We ran r²SCAN on xenotime terbium phosphate and found that its average volume per atom is 12.1 Å³/atom. Experiment gives it a volume of 12.19 Å³/atom (diffraction). When beta-potassium silanide is calculated with HSE06, the average volume per atom is 16.4 Å³/atom. When it is measured, the volume is 16.26 Å³/atom (diffraction). We ran HSE06 on MgZr4O9 (space group P4/n, no. 85) and found that its average volume per atom is 11.3 Å³/atom. We ran rev-vdW-DF2 on BiTeS4 (space group P2/m, no. 10) and found that its average volume per atom is 24.6 Å³/atom. We ran r²SCAN+rVV10 on BaCaBi (space group P4/nmm, no. 129) and found that its average volume per atom is 38.7 Å³/atom. We ran r²SCAN+rVV10 on BaCu2As2 (space group I4/mmm, no. 139) and found that its average volume per atom is 20.4 Å³/atom. When β-MoB2 (space group R-3m) is calculated with r²SCAN+rVV10, the average volume per atom is 9.1 Å³/atom. Measurements on MoB2 (P6/mmm) find a volume of 8.14 Å³/atom (diffraction). When CoV2Se4 (space group C2/m, no. 12) is calculated with r²SCAN, the average volume per atom is 18.9 Å³/atom.